Calculated properties

With PBEsol, we obtain for SnSi$_3$CGe$_3$ in Cm a V/N of 19 Å³ per atom.
With r2SCAN, we obtain for B2 YZn in Pm-3m a V/N of 23 Å³ per atom. As measured, YZn (Pm-3m) has a volume of 22.56 Å³/atom (diffraction).
With MACE-MPA-0 (machine-learned potential), we obtain for 8H-zinc monosulfide in P6$_3$mc (under biaxial strain of -1.5% in the (0001) plane) a V/N of 20 Å³ per atom. Experimentally, unstrained ZnS (8-layer polytype, P63mc) has a volume of 19.71 Å³/atom (diffraction).
Calculations on ordered Hf$_{0.5}$Zr$_{0.5}$N in P4/mmm with RPBE yield a V/N of 12 Å³ per atom.
Calculations on ordered Ta$_{0.5}$Nb$_{0.5}$P in Pmm2 (Pmm2 ordering, 25% unlike pairs) with PET-OMAD-S (machine-learned potential) yield a V/N of 16 Å³ per atom.
With GFN1-xTB (tight binding), we obtain for white tin (elemental tin) (at 2 GPa) a V/N of 22 Å³ per atom. Experimentally, Sn (I41/amd) at ambient pressure has a volume of 27.06 Å³/atom (298 K, diffraction).
With PBE, we obtain for Hf$_3$Mn in P4/mmm a V/N of 19 Å³ per atom.
Calculations on K$_2$OsCl$_4$Br$_2$ in Imm2 (at 1 GPa) with PBEsol yield a V/N of 25 Å³ per atom.
Calculations on Ge2Sb2S5 in Cm with PBEsol yield a V/N of 23 Å³ per atom.
With PET-OMat-S (machine-learned potential), we obtain for rhombohedral barium metatitanate in R3m (under biaxial strain of -1% in the (0001) plane) a V/N of 13 Å³ per atom. As measured, unstrained BaTiO3 (R3m) has a volume of 12.85 Å³/atom (diffraction).
Calculations on Ti$_2$VCN$_2$ in P-3m1 (-1.6% uniaxial strain parallel to [0001]) with PBE (remark: doubtful) yield a V/N of 9 Å³ per atom.
With rSCAN, we obtain for half-Heusler ScNiSb in F-43m a V/N of 19 Å³ per atom.
With PW91, we obtain for Li2Mg in Cmcm a V/N of 21 Å³ per atom.
Calculations on ordered Hf$_{0.5}$Zr$_{0.5}$Se$_2$ in R-3m (at 6 GPa) with rev-vdW-DF2 yield a V/N of 20 Å³ per atom.
With PET-OMat-S (machine-learned potential), we obtain for TaZn$_3$ in Pm-3m a V/N of 15 Å³ per atom.
With PBE+D3, we obtain for BaAl$_4$ in I4/mmm a V/N of 23 Å³ per atom.
With PBE, we obtain for Y$_3$Fe$_8$Ga$_3$Sn in P6$_3$mc a V/N of 16 Å³ per atom.
With SevenNet-0 (machine-learned potential), we obtain for ordered Ge$_{0.125}$Si$_{0.875}$C in P3m1 a V/N of 11 Å³ per atom.
Calculations on PbSnSSe in R3m with PBE yield a V/N of 27 Å³ per atom.
Calculations on ordered MgGe$_{0.5}$Si$_{0.5}$O$_3$ in R3 with PBEsol yield a V/N of 9 Å³ per atom.
With PBEsol, we obtain for W2Si3C5 in R3m (-1% uniaxial strain along [0001]) a V/N of 11 Å³ per atom.
With PBE, we obtain for CaTaO3 in Pm-3m a V/N of 13 Å³ per atom.
With MACE-MPA-0 (machine-learned potential), we obtain for Na$_3$SbO$_3$ in I-43m (at 3 GPa) a V/N of 15 Å³ per atom.
Calculations on Ti2NbVN4 in C2/m (+1.6% biaxial strain in the (100) plane) with PBEsol yield a V/N of 10 Å³ per atom.
Calculations on GaAl$_2$N$_3$ in P6$_3$mc with PW91 yield a V/N of 11 Å³ per atom.
Calculations on MnFePd6 in P4/mmm with PBE yield a V/N of 15 Å³ per atom.
Calculations on Ta$_2$NbCo$_9$ in P-3m1 with r2SCAN yield a V/N of 12 Å³ per atom.
With PBEsol, we obtain for AuZnP3 in C2/m (-3% uniaxial strain along [100]) a V/N of 18 Å³ per atom.
With PBE+U, we obtain for Na$_3$Li$_2$CrO$_4$ in Pmn2$_1$ a V/N of 12 Å³ per atom.
Calculations on Ta$_2$O$_5$ (ditantalum pentoxide) in Pmmn (under biaxial strain of -1.5% in the (100) plane) with PBEsol yield a V/N of 14 Å³ per atom. Experiment gives unstrained Ta2O5 (Pmmm) a volume of 12.73 Å³/atom (diffraction).
Calculations on Ge3S2Se in P-3m1 with PBEsol yield a V/N of 20 Å³ per atom.
Calculations on CdMnSeTe in R3m with PET-OMat-S+D3(BJ) (machine-learned potential) (remark: not the ground state) yield a V/N of 29 Å³ per atom.